{"compound": "Ag1 Ga1 S1 Se1", "space_group": "No. 9", "experiment": "Ag1 Ga1 S1 Se1 (alloy, I-42d): band gap = 2.33 eV (nanostructure, UV-vis absorption edge extrapolation)", "method": "HSE06", "calculated least direct gap [eV]": 1.80, "calculated band gap with spin-orbit coupling [eV]": 1.78}
{"compound": "As4 Ga4 S1 Zn1", "space_group": "No. 160", "method": "r2SCAN", "energy of formation [eV per atom]": -0.54}